Relaxed structures from a DFT study of Ir on Ge's site in GeSe (Pnma)

They can include metastable forms and reference structures, such as a clean host or a free molecule. Learned potentials proposed many of the starting structures, and made any amorphous part.

A periodic cell (23 Ge, 1 Ir and 24 Se atoms, charge -1), relaxed in HSE06 with forces of up to 0.17 eV/Å left:
48
Lattice="0 -3.7969 -9.0978 0 -11.3908 0 -10.9665 0 -4.5489" pbc="T T T"
Ge -9.856 -10.431 -13.089
Ge -9.788 -6.689 -12.927
Ir -10.592 -14.36 -12.71
Se -9.632 -12.408 -11.412
Se -9.322 -8.63 -11.35
Se -9.423 -4.888 -11.222
Ge -7.074 -12.458 -11.112
Ge -6.916 -4.779 -10.993
Ge -6.802 -8.594 -10.908
Se -7.136 -10.581 -9.336
Se -7.125 -2.872 -9.323
Se -7.027 -6.68 -9.207
Se -3.277 -12.308 -9.103
Se -3.668 -8.482 -9.012
Se -3.425 -4.638 -8.987
Ge -9.514 -6.645 -8.86
Ge -9.586 -10.499 -8.76
Ge -9.567 -2.919 -8.776
Ge -4.016 -10.518 -7.479
Ge -3.964 -2.693 -7.481
Ge -3.975 -6.571 -7.34
Se -9.342 -12.435 -7.102
Se -9.361 -8.579 -7.085
Se -9.322 -4.798 -7.085
Se -1.632 -10.337 -6.647
Se -1.579 -2.853 -6.629
Se -1.604 -6.593 -6.549
Ge -6.95 -4.793 -6.27
Ge -7.112 -12.213 -6.067
Ge -7.148 -8.817 -6.051
Ge -1.249 -12.244 -5.016
Ge -1.425 -8.502 -4.885
Ge -1.367 -4.831 -4.698
Se -7.395 -6.707 -4.624
Se -7.382 -2.901 -4.591
Se -3.752 -12.299 -4.479
Se -8.206 -10.567 -4.461
Se -3.903 -8.484 -4.46
Se -3.853 -4.576 -4.455
Ge -4.021 -10.393 -2.761
Ge -4.118 -6.54 -2.776
Ge -3.991 -2.706 -2.703
Se -1.522 -10.368 -2.369
Se -1.666 -6.473 -2.385
Se -1.456 -2.638 -2.082
Ge -1.224 -4.727 -0.618
Ge -1.044 -0.582 -0.561
Ge -0.621 -8.802 -0.438

A periodic cell (23 Ge, 1 Ir and 24 Se atoms, charge -2, net moment 1 μB), relaxed in HSE06:
48
Lattice="0 -3.7969 -9.0978 0 -11.3908 0 -10.9665 0 -4.5489" pbc="T T T"
Ge -9.95 -10.355 -12.968
Ge -9.864 -6.622 -12.892
Ir -10.514 -14.26 -12.592
Se -9.53 -12.239 -11.285
Se -9.325 -8.51 -11.293
Se -9.416 -4.82 -11.2
Ge -7.009 -12.303 -11.018
Ge -6.907 -4.682 -10.962
Ge -6.784 -8.493 -10.872
Se -7.122 -2.783 -9.271
Se -7.101 -10.44 -9.242
Se -7.031 -6.587 -9.182
Se -3.247 -12.401 -9.088
Se -3.681 -8.573 -9.047
Se -3.218 -4.739 -9.009
Ge -9.537 -6.57 -8.874
Ge -9.594 -10.395 -8.791
Ge -9.588 -2.835 -8.795
Ge -3.983 -10.594 -7.478
Ge -3.867 -2.852 -7.496
Ge -3.929 -6.596 -7.4
Se -9.393 -12.333 -7.103
Se -9.387 -8.489 -7.088
Se -9.384 -4.714 -7.089
Se -1.618 -10.416 -6.623
Se -1.519 -2.884 -6.554
Se -1.601 -6.711 -6.544
Ge -7.011 -4.719 -6.275
Ge -7.16 -12.117 -6.056
Ge -7.17 -8.689 -6.057
Ge -1.307 -12.301 -4.922
Ge -1.451 -8.573 -4.846
Se -3.949 -4.747 -4.659
Se -7.488 -6.609 -4.618
Ge -1.427 -4.899 -4.614
Se -7.452 -2.807 -4.603
Se -3.804 -12.353 -4.5
Se -3.945 -8.649 -4.455
Se -8.184 -10.442 -4.434
Ge -4.233 -6.648 -2.903
Ge -4.1 -2.909 -2.871
Ge -3.958 -10.524 -2.656
Se -1.798 -6.648 -2.423
Se -1.657 -2.891 -2.399
Se -1.463 -10.418 -2.326
Ge -1.317 -4.786 -0.808
Ge -0.666 -0.6 -0.478
Ge -0.595 -8.816 -0.386

A periodic cell (23 Ge, 1 Ir and 24 Se atoms, charge -3), relaxed in HSE06:
48
Lattice="0 -3.7969 -9.0978 0 -11.3908 0 -10.9665 0 -4.5489" pbc="T T T"
Ge -9.86 -10.331 -12.927
Ge -9.816 -6.689 -12.897
Ir -10.538 -14.258 -12.61
Se -9.415 -12.195 -11.261
Se -9.19 -8.505 -11.21
Se -9.393 -4.821 -11.234
Ge -6.894 -4.658 -10.953
Ge -6.931 -12.266 -10.94
Ge -6.658 -8.482 -10.77
Se -7.137 -2.78 -9.242
Se -3.281 -12.415 -9.087
Se -7.007 -10.421 -9.144
Se -3.754 -8.589 -9.056
Se -7.001 -6.534 -9.141
Se -3.254 -4.752 -8.985
Ge -9.532 -10.366 -8.873
Ge -9.523 -6.557 -8.897
Ge -9.61 -2.822 -8.779
Ge -3.978 -10.61 -7.463
Ge -3.891 -2.865 -7.475
Ge -3.953 -6.592 -7.39
Se -9.409 -12.294 -7.137
Se -9.391 -8.465 -7.113
Se -9.4 -4.702 -7.072
Se -1.59 -10.425 -6.653
Se -1.61 -6.737 -6.564
Se -1.518 -2.88 -6.562
Ge -7.008 -4.701 -6.311
Ge -7.173 -12.097 -6.093
Ge -7.178 -8.689 -6.097
Ge -1.298 -12.307 -4.945
Ge -1.465 -8.589 -4.856
Se -3.995 -4.768 -4.743
Se -7.426 -6.599 -4.644
Ge -1.465 -4.893 -4.611
Se -7.416 -2.785 -4.631
Se -3.802 -12.335 -4.524
Se -8.199 -10.433 -4.473
Se -3.963 -8.682 -4.476
Ge -4.286 -6.656 -2.972
Ge -4.169 -2.922 -2.962
Ge -3.92 -10.532 -2.629
Se -1.869 -6.672 -2.453
Se -1.762 -2.945 -2.465
Se -1.447 -10.453 -2.285
Ge -1.404 -4.806 -0.838
Ge -0.607 -8.82 -0.37
Ge -0.546 -0.707 -0.419

A periodic cell (23 Ge, 1 Ir and 24 Se atoms, charge +1), relaxed in DD-RSH-CAM with forces of up to 0.12 eV/Å left:
48
Lattice="0 -3.7969 -9.0978 0 -11.3908 0 -10.9665 0 -4.5489" pbc="T T T"
Ge -9.736 -10.435 -13.079
Ge -9.769 -6.627 -13.07
Ir -10.558 -14.219 -12.771
Se -9.59 -12.372 -11.408
Se -9.351 -8.526 -11.429
Se -9.564 -4.693 -11.411
Ge -7.028 -12.395 -11.06
Ge -6.993 -4.591 -11.093
Ge -6.835 -8.504 -10.978
Ge -1.185 -8.542 -9.479
Se -7.097 -6.523 -9.362
Se -7.168 -10.48 -9.349
Se -7.15 -2.82 -9.281
Se -3.462 -12.422 -8.994
Se -3.687 -8.565 -9.039
Se -3.395 -4.716 -9.033
Ge -9.605 -10.41 -8.739
Ge -9.541 -6.582 -8.745
Ge -9.584 -2.894 -8.703
Ge -4.063 -10.496 -7.377
Ge -4.046 -6.627 -7.412
Ge -3.994 -2.904 -7.406
Se -9.368 -12.358 -7.081
Se -9.329 -8.489 -7.081
Se -9.249 -4.749 -6.992
Se -1.629 -10.403 -6.716
Se -1.629 -6.67 -6.71
Se -1.54 -2.865 -6.667
Ge -6.857 -4.713 -6.232
Ge -7.103 -12.132 -6.107
Ge -7.067 -8.694 -6.087
Ge -1.201 -12.255 -5.028
Ge -1.338 -8.538 -4.995
Ge -1.136 -4.847 -4.985
Se -7.294 -6.637 -4.568
Se -7.336 -2.792 -4.58
Se -3.691 -12.432 -4.512
Se -8.166 -10.418 -4.54
Se -3.812 -8.554 -4.464
Se -3.605 -4.778 -4.307
Ge -4.088 -10.526 -2.839
Ge -4.002 -6.721 -2.668
Ge -3.921 -2.839 -2.675
Se -1.563 -10.442 -2.384
Se -1.401 -2.779 -2.062
Se -1.474 -6.741 -2.015
Ge -1.056 -8.816 -0.568
Ge -0.969 -0.704 -0.613

A periodic cell (23 Ge, 1 Ir and 24 Se atoms, net moment 1 μB), relaxed in DD-RSH-CAM:
48
Lattice="0 -3.7969 -9.0978 0 -11.3908 0 -10.9665 0 -4.5489" pbc="T T T"
Ge -9.825 -10.453 -13.058
Ge -9.793 -6.64 -13.001
Ir -10.521 -14.289 -12.7
Se -9.596 -12.373 -11.384
Se -9.369 -8.576 -11.416
Se -9.481 -4.81 -11.293
Ge -7.036 -12.39 -11.057
Ge -6.952 -4.678 -11.022
Ge -6.832 -8.533 -10.942
Se -7.162 -10.493 -9.317
Se -7.078 -6.606 -9.266
Se -7.134 -2.827 -9.284
Se -3.304 -12.373 -9.068
Se -3.655 -8.546 -9.034
Se -3.357 -4.706 -9.016
Ge -9.555 -6.588 -8.788
Ge -9.622 -10.434 -8.736
Ge -9.586 -2.891 -8.741
Ge -3.934 -2.822 -7.464
Ge -4.02 -10.533 -7.444
Ge -4.006 -6.619 -7.39
Se -9.364 -12.38 -7.082
Se -9.366 -8.513 -7.064
Se -9.291 -4.753 -7.029
Se -1.626 -10.38 -6.663
Se -1.617 -6.662 -6.618
Se -1.532 -2.869 -6.638
Ge -6.894 -4.73 -6.257
Ge -7.104 -12.147 -6.089
Ge -7.113 -8.724 -6.064
Ge -1.234 -12.263 -5.001
Ge -1.391 -8.536 -4.917
Ge -1.295 -4.861 -4.821
Se -7.381 -6.643 -4.596
Se -7.365 -2.824 -4.594
Se -3.735 -12.369 -4.494
Se -8.159 -10.47 -4.479
Se -3.876 -8.553 -4.452
Se -3.789 -4.677 -4.456
Ge -4.051 -10.481 -2.77
Ge -4.077 -6.63 -2.757
Ge -3.98 -2.802 -2.715
Se -1.521 -10.407 -2.367
Se -1.596 -6.594 -2.274
Se -1.446 -2.724 -2.134
Ge -1.196 -4.752 -0.592
Ge -0.933 -0.667 -0.595
Ge -0.789 -8.817 -0.509

A periodic cell (23 Ge, 1 Ir and 24 Se atoms, charge -1), relaxed in DD-RSH-CAM:
48
Lattice="0 -3.7969 -9.0978 0 -11.3908 0 -10.9665 0 -4.5489" pbc="T T T"
Ge -9.842 -6.627 -13.015
Ge -9.771 -10.348 -12.928
Ir -10.573 -14.137 -12.731
Se -9.578 -4.651 -11.385
Se -9.341 -8.417 -11.294
Se -9.453 -12.14 -11.203
Ge -7.025 -4.469 -11.067
Ge -6.962 -12.165 -10.894
Ge -6.791 -8.37 -10.881
Se -7.094 -6.39 -9.304
Se -7.044 -10.271 -9.152
Se -7.161 -2.709 -9.224
Se -3.691 -8.665 -9.087
Se -3.476 -12.537 -9.014
Se -3.306 -4.848 -9.047
Ge -9.546 -10.275 -8.832
Ge -9.567 -6.486 -8.739
Ge -9.62 -2.78 -8.705
Ge -4.06 -6.687 -7.474
Ge -3.986 -3.07 -7.462
Ge -4.037 -10.578 -7.408
Se -9.397 -12.213 -7.101
Se -9.343 -8.37 -7.054
Se -9.308 -4.64 -6.977
Se -1.63 -10.489 -6.684
Se -1.663 -6.798 -6.686
Se -1.544 -2.898 -6.65
Ge -6.904 -4.613 -6.224
Ge -7.144 -11.998 -6.059
Ge -7.096 -8.565 -6.05
Ge -1.285 -12.359 -4.977
Ge -1.407 -8.63 -4.938
Ge -1.29 -4.908 -4.935
Se -7.396 -2.682 -4.589
Se -3.771 -12.512 -4.53
Se -8.191 -10.29 -4.489
Se -7.327 -6.504 -4.53
Se -3.805 -4.982 -4.547
Se -3.896 -8.727 -4.437
Ge -4.018 -3.072 -2.845
Ge -4.043 -10.688 -2.737
Ge -4.08 -6.84 -2.747
Se -1.528 -10.556 -2.39
Se -1.584 -3.083 -2.403
Se -1.542 -6.893 -2.085
Ge -1.076 -8.954 -0.582
Ge -1.229 -4.8 -0.621
Ge -0.513 -0.719 -0.525

A periodic cell (23 Ge, 1 Ir and 24 Se atoms, charge -3), relaxed in DD-RSH-CAM:
48
Lattice="0 -3.7969 -9.0978 0 -11.3908 0 -10.9665 0 -4.5489" pbc="T T T"
Ge -9.679 -6.571 -13.088
Se -9.495 -12.569 -11.739
Se -9.466 -8.606 -11.472
Se -9.308 -4.733 -11.496
Ge -7.025 -12.37 -10.986
Ge -6.96 -8.481 -10.972
Ge -6.849 -4.64 -10.762
Se -7.229 -10.44 -9.334
Se -3.893 -8.584 -9.15
Se -7.21 -6.594 -9.183
Se -3.733 -12.389 -9.117
Se -4.068 -4.776 -9.139
Se -7.353 -2.682 -9.104
Ge -0.697 -4.121 -8.958
Ge -9.676 -6.517 -8.695
Ge -9.648 -10.378 -8.605
Ge -9.766 -2.591 -8.201
Ge -4.276 -10.55 -7.568
Ge -4.48 -2.851 -7.578
Ge -4.226 -6.625 -7.47
Se -9.078 -8.427 -7.162
Se -1.852 -10.475 -6.78
Se -9.315 -4.7 -6.845
Se -2.005 -2.961 -6.769
Se -1.776 -6.711 -6.671
Se -9.048 -11.887 -6.567
Ge -6.779 -4.686 -6.218
Ge -6.405 -12.222 -6.071
Ge -6.098 -8.523 -5.933
Ge -1.449 -12.434 -5.2
Ge -1.45 -8.61 -5.091
Ge -1.534 -4.851 -4.8
Se -4.025 -4.819 -4.564
Se -6.963 -10.365 -4.47
Se -7.084 -6.597 -4.519
Se -7.144 -2.808 -4.54
Se -3.877 -12.368 -4.391
Ir -9.52 -10.597 -4.419
Se -3.888 -8.674 -4.34
Ge -9.651 -6.702 -4.141
Ge -4.138 -2.955 -2.778
Ge -4.188 -6.668 -2.743
Ge -3.944 -10.555 -2.482
Se -1.72 -6.644 -2.45
Se -1.71 -2.893 -2.287
Se -1.424 -10.67 -2.188
Ge -0.031 -8.955 -0.865
Ge -1.404 -4.806 -0.748

A periodic cell (23 Ge, 1 Ir and 24 Se atoms, charge -2, net moment 1 μB), relaxed in DD-RSH-CAM:
48
Lattice="0 -3.7969 -9.0978 0 -11.3908 0 -10.9665 0 -4.5489" pbc="T T T"
Se -9.44 -12.508 -11.775
Se -9.461 -8.558 -11.552
Se -9.39 -4.662 -11.628
Ge -6.976 -8.472 -10.952
Ge -7.007 -12.319 -10.933
Ge -6.896 -4.644 -10.755
Se -7.338 -10.388 -9.294
Se -3.877 -8.598 -9.163
Se -7.264 -6.601 -9.158
Se -4.042 -4.796 -9.152
Se -3.743 -12.394 -9.136
Se -7.377 -2.7 -9.115
Ge -0.628 -4.072 -8.988
Ge -9.727 -6.538 -8.589
Ge -9.764 -10.428 -8.533
Ge -9.795 -2.642 -8.213
Ge -4.245 -10.548 -7.567
Ge -4.463 -2.868 -7.603
Ge -4.22 -6.653 -7.489
Se -9.292 -8.511 -6.973
Se -1.829 -10.481 -6.79
Se -9.296 -4.706 -6.808
Se -1.974 -2.964 -6.807
Se -1.773 -6.712 -6.701
Se -9.019 -11.952 -6.593
Ge -6.731 -4.685 -6.224
Ge -6.341 -12.26 -6.048
Ge -5.967 -8.537 -5.868
Ge -1.43 -12.438 -5.217
Ge -1.425 -8.611 -5.115
Ge -1.513 -4.843 -4.853
Se -4 -4.829 -4.564
Ir -9.413 -10.46 -4.484
Se -7.03 -6.579 -4.515
Se -7.125 -2.82 -4.537
Se -3.859 -12.395 -4.391
Se -6.891 -10.399 -4.419
Se -3.863 -8.691 -4.307
Ge -9.573 -6.668 -4.183
Ge -9.683 -2.789 -4.103
Ge -4.122 -2.982 -2.772
Ge -4.169 -6.665 -2.73
Ge -3.983 -10.612 -2.468
Se -1.688 -6.64 -2.467
Se -1.69 -2.898 -2.296
Se -1.459 -10.656 -2.2
Ge -0.372 -8.86 -0.772
Ge -1.378 -4.8 -0.751

A periodic cell (23 Ge, 1 Ir and 24 Se atoms, charge -1, net moment 2 μB), relaxed in DD-RSH-CAM:
48
Lattice="0 -3.7969 -9.0978 0 -11.3908 0 -10.9665 0 -4.5489" pbc="T T T"
Ge -9.925 -10.419 -12.967
Ge -9.87 -6.62 -12.958
Ir -10.506 -14.242 -12.634
Se -9.526 -12.283 -11.278
Se -9.39 -8.517 -11.345
Se -9.476 -4.77 -11.272
Ge -6.99 -12.308 -11.008
Ge -6.941 -4.639 -11.025
Ge -6.838 -8.487 -10.937
Se -7.107 -10.418 -9.265
Se -7.083 -6.561 -9.265
Se -7.111 -2.795 -9.268
Se -3.268 -12.393 -9.086
Se -3.642 -8.567 -9.046
Se -3.241 -4.748 -9.018
Ge -9.592 -10.4 -8.772
Ge -9.567 -6.566 -8.806
Ge -9.577 -2.847 -8.772
Ge -3.986 -10.554 -7.46
Ge -3.874 -2.872 -7.482
Ge -3.959 -6.609 -7.402
Se -9.367 -12.336 -7.093
Se -9.37 -8.481 -7.072
Se -9.339 -4.713 -7.05
Se -1.614 -10.414 -6.637
Se -1.61 -6.701 -6.562
Se -1.512 -2.886 -6.576
Ge -6.951 -4.713 -6.247
Ge -7.118 -12.114 -6.061
Ge -7.13 -8.668 -6.049
Ge -1.275 -12.302 -4.948
Ge -1.428 -8.567 -4.871
Ge -1.379 -4.893 -4.668
Se -7.469 -6.601 -4.582
Se -3.907 -4.761 -4.598
Se -7.433 -2.798 -4.594
Se -3.779 -12.371 -4.497
Se -8.161 -10.423 -4.462
Se -3.922 -8.638 -4.442
Ge -4.168 -6.666 -2.83
Ge -4.063 -2.906 -2.824
Ge -4.003 -10.537 -2.69
Se -1.7 -6.651 -2.365
Se -1.595 -2.882 -2.364
Se -1.465 -10.451 -2.338
Ge -1.241 -4.768 -0.752
Ge -0.761 -8.883 -0.475
Ge -0.701 -0.663 -0.518

A periodic cell (23 Ge, 1 Ir and 24 Se atoms, charge -1), relaxed in DD-RSH-CAM:
48
Lattice="0 -3.7969 -9.0978 0 -11.3908 0 -10.9665 0 -4.5489" pbc="T T T"
Ge -9.956 -10.398 -13.012
Ge -9.929 -6.618 -12.942
Ir -10.481 -14.258 -12.598
Se -9.398 -8.535 -11.386
Se -9.562 -12.257 -11.302
Se -9.47 -4.841 -11.221
Ge -7.017 -12.317 -11.039
Ge -6.942 -4.68 -11.014
Ge -6.823 -8.5 -10.932
Se -7.131 -10.435 -9.278
Se -7.127 -2.802 -9.293
Se -7.061 -6.609 -9.232
Se -3.227 -12.369 -9.08
Se -3.578 -8.557 -9.041
Se -3.202 -4.739 -9.024
Ge -9.557 -6.608 -8.852
Ge -9.628 -10.407 -8.782
Ge -9.602 -2.857 -8.803
Ge -3.983 -10.559 -7.47
Ge -3.857 -2.848 -7.519
Ge -3.933 -6.609 -7.415
Se -9.395 -12.346 -7.097
Se -9.369 -8.516 -7.059
Se -9.345 -4.741 -7.11
Se -1.631 -10.404 -6.601
Se -1.515 -2.871 -6.568
Se -1.604 -6.687 -6.535
Ge -6.972 -4.718 -6.275
Ge -7.156 -12.131 -6.059
Ge -7.137 -8.702 -6.036
Ge -1.293 -12.288 -4.914
Ge -1.423 -8.562 -4.829
Ge -1.379 -4.886 -4.671
Se -7.495 -6.607 -4.613
Se -3.902 -4.73 -4.581
Se -7.497 -2.821 -4.611
Se -3.797 -12.372 -4.49
Se -8.151 -10.452 -4.406
Se -3.925 -8.618 -4.432
Ge -4.177 -6.645 -2.83
Ge -4.05 -2.893 -2.8
Ge -4 -10.527 -2.681
Se -1.485 -10.413 -2.353
Se -1.703 -6.638 -2.393
Se -1.564 -2.825 -2.331
Ge -1.192 -4.766 -0.792
Ge -0.692 -0.614 -0.513
Ge -0.621 -8.824 -0.418

A periodic cell (23 Ge, 1 Ir and 24 Se atoms, charge -2, net moment 1 μB), relaxed in DD-RSH-CAM:
48
Lattice="0 -3.7969 -9.0978 0 -11.3908 0 -10.9665 0 -4.5489" pbc="T T T"
Ge -9.968 -10.36 -12.963
Ge -9.876 -6.627 -12.892
Ir -10.513 -14.257 -12.594
Se -9.521 -12.235 -11.273
Se -9.326 -8.511 -11.289
Se -9.415 -4.819 -11.198
Ge -6.995 -12.295 -11.014
Ge -6.898 -4.682 -10.963
Ge -6.771 -8.489 -10.87
Se -7.116 -2.783 -9.268
Se -7.087 -10.433 -9.232
Se -7.025 -6.586 -9.173
Se -3.245 -12.394 -9.096
Se -3.675 -8.571 -9.048
Se -3.218 -4.745 -9.015
Ge -9.543 -6.569 -8.883
Ge -9.594 -10.392 -8.802
Ge -9.59 -2.834 -8.796
Ge -3.993 -10.592 -7.477
Ge -3.872 -2.854 -7.502
Ge -3.94 -6.595 -7.398
Se -9.391 -12.328 -7.104
Se -9.384 -8.487 -7.082
Se -9.382 -4.717 -7.088
Se -1.621 -10.414 -6.622
Se -1.521 -2.884 -6.56
Se -1.603 -6.71 -6.545
Ge -6.999 -4.719 -6.278
Ge -7.151 -12.115 -6.052
Ge -7.159 -8.687 -6.052
Ge -1.302 -12.306 -4.921
Ge -1.448 -8.572 -4.838
Se -3.952 -4.75 -4.663
Se -7.497 -6.603 -4.616
Ge -1.421 -4.894 -4.615
Se -7.454 -2.809 -4.602
Se -3.811 -12.354 -4.504
Se -3.955 -8.651 -4.459
Se -8.18 -10.44 -4.429
Ge -4.25 -6.653 -2.903
Ge -4.115 -2.912 -2.874
Ge -3.973 -10.526 -2.654
Se -1.801 -6.651 -2.421
Se -1.66 -2.888 -2.404
Se -1.467 -10.424 -2.331
Ge -1.303 -4.784 -0.806
Ge -0.649 -0.619 -0.481
Ge -0.597 -8.82 -0.395

A periodic cell (23 Ge, 1 Ir and 24 Se atoms, charge -3), relaxed in DD-RSH-CAM:
48
Lattice="0 -3.7969 -9.0978 0 -11.3908 0 -10.9665 0 -4.5489" pbc="T T T"
Ge -9.876 -10.327 -12.929
Ge -9.826 -6.692 -12.901
Ir -10.539 -14.261 -12.612
Se -9.412 -12.194 -11.258
Se -9.184 -8.503 -11.202
Se -9.39 -4.82 -11.233
Ge -6.884 -4.66 -10.953
Ge -6.922 -12.263 -10.937
Ge -6.642 -8.479 -10.762
Se -7.135 -2.78 -9.237
Se -3.28 -12.411 -9.095
Se -6.999 -10.419 -9.134
Se -3.755 -8.587 -9.057
Se -6.995 -6.533 -9.129
Se -3.251 -4.758 -8.993
Ge -9.534 -10.366 -8.885
Ge -9.528 -6.556 -8.905
Ge -9.616 -2.821 -8.779
Ge -3.988 -10.609 -7.463
Ge -3.895 -2.868 -7.478
Ge -3.961 -6.593 -7.387
Se -9.412 -12.289 -7.133
Se -9.39 -8.468 -7.112
Se -9.399 -4.702 -7.068
Se -1.59 -10.425 -6.656
Se -1.609 -6.739 -6.566
Se -1.519 -2.883 -6.566
Ge -6.998 -4.703 -6.314
Ge -7.166 -12.096 -6.09
Ge -7.169 -8.687 -6.093
Ge -1.291 -12.31 -4.946
Ge -1.461 -8.589 -4.851
Se -3.998 -4.766 -4.746
Se -7.427 -6.597 -4.64
Ge -1.458 -4.892 -4.61
Se -7.414 -2.787 -4.63
Se -3.807 -12.334 -4.53
Se -8.197 -10.433 -4.467
Se -3.972 -8.684 -4.482
Ge -4.303 -6.66 -2.974
Ge -4.179 -2.92 -2.963
Ge -3.936 -10.533 -2.628
Se -1.874 -6.674 -2.451
Se -1.759 -2.941 -2.465
Se -1.449 -10.453 -2.29
Ge -1.393 -4.806 -0.832
Ge -0.606 -8.819 -0.374
Ge -0.543 -0.71 -0.428

A periodic cell (24 Ge and 24 Se atoms), relaxed in HSE06:
48
Lattice="0 -3.7969 -9.0978 0 -11.3908 0 -10.9665 0 -4.5489" pbc="T T T"
Se -9.314 -12.283 -11.475
Se -9.305 -8.487 -11.476
Se -9.313 -4.702 -11.47
Ge -6.831 -12.26 -10.869
Ge -6.831 -8.466 -10.88
Ge -6.84 -4.66 -10.871
Ge -1.346 -8.533 -9.655
Se -7.17 -10.365 -9.199
Se -7.165 -6.577 -9.204
Se -7.167 -2.768 -9.193
Se -3.809 -12.363 -9.057
Se -3.804 -8.566 -9.07
Se -3.801 -4.762 -9.072
Ge -9.628 -10.39 -8.623
Ge -9.621 -6.592 -8.616
Ge -9.63 -2.8 -8.619
Ge -4.152 -10.469 -7.39
Ge -4.153 -6.67 -7.404
Ge -4.147 -2.882 -7.391
Se -9.306 -12.282 -6.942
Se -9.295 -8.488 -6.946
Se -9.3 -4.689 -6.938
Se -1.687 -10.441 -6.766
Se -1.692 -6.646 -6.768
Se -1.685 -2.844 -6.756
Ge -6.843 -12.245 -6.312
Ge -6.832 -8.461 -6.306
Ge -6.834 -4.661 -6.305
Ge -1.363 -12.333 -5.083
Ge -1.362 -8.537 -5.089
Ge -1.366 -4.741 -5.089
Se -7.206 -10.363 -4.635
Se -7.187 -6.571 -4.634
Se -7.186 -2.766 -4.64
Se -3.831 -12.363 -4.527
Se -3.829 -8.56 -4.522
Se -3.833 -4.766 -4.515
Ge -9.647 -6.594 -4.054
Ge -9.648 -2.804 -4.057
Ge -9.658 -10.396 -4.039
Ge -4.168 -10.473 -2.851
Ge -4.17 -6.675 -2.846
Ge -4.165 -2.874 -2.845
Se -1.697 -10.435 -2.235
Se -1.697 -6.636 -2.232
Se -1.694 -2.851 -2.241
Ge -1.342 -8.535 -0.558
Ge -1.336 -0.943 -0.571

A periodic cell (23 Ge, 1 Ir and 24 Se atoms, charge -1), relaxed in DD-RSH-CAM:
48
Lattice="0 -3.7969 -9.0978 0 -11.3908 0 -10.9665 0 -4.5489" pbc="T T T"
Ge -9.863 -10.423 -13.1
Ge -9.795 -6.697 -12.928
Ir -10.586 -14.354 -12.692
Se -9.628 -12.398 -11.41
Se -9.314 -8.635 -11.356
Se -9.42 -4.894 -11.213
Ge -7.073 -12.458 -11.108
Ge -6.912 -4.783 -10.994
Ge -6.789 -8.591 -10.906
Se -7.129 -10.577 -9.329
Se -7.122 -2.878 -9.317
Se -7.018 -6.685 -9.195
Se -3.286 -12.305 -9.104
Se -3.67 -8.481 -9.007
Se -3.439 -4.645 -8.999
Ge -9.514 -6.645 -8.874
Ge -9.594 -10.498 -8.758
Ge -9.574 -2.928 -8.781
Ge -4.022 -10.516 -7.467
Ge -3.978 -2.701 -7.482
Ge -3.989 -6.569 -7.336
Se -9.343 -12.437 -7.099
Se -9.351 -8.577 -7.088
Se -9.315 -4.807 -7.08
Se -1.628 -10.328 -6.649
Se -1.606 -6.595 -6.558
Se -1.588 -2.846 -6.63
Ge -6.928 -4.794 -6.282
Ge -7.105 -12.214 -6.067
Ge -7.135 -8.813 -6.05
Ge -1.238 -12.237 -5.014
Ge -1.416 -8.496 -4.883
Ge -1.358 -4.82 -4.705
Se -7.388 -6.7 -4.626
Se -7.378 -2.905 -4.596
Se -3.756 -12.299 -4.482
Se -8.205 -10.562 -4.458
Se -3.906 -8.488 -4.459
Se -3.852 -4.582 -4.47
Ge -4.036 -10.396 -2.754
Ge -4.131 -6.54 -2.778
Ge -4.011 -2.718 -2.707
Se -1.524 -10.354 -2.368
Se -1.671 -6.478 -2.376
Se -1.47 -2.65 -2.093
Ge -1.221 -4.725 -0.612
Ge -1.039 -0.584 -0.557
Ge -0.618 -8.792 -0.434
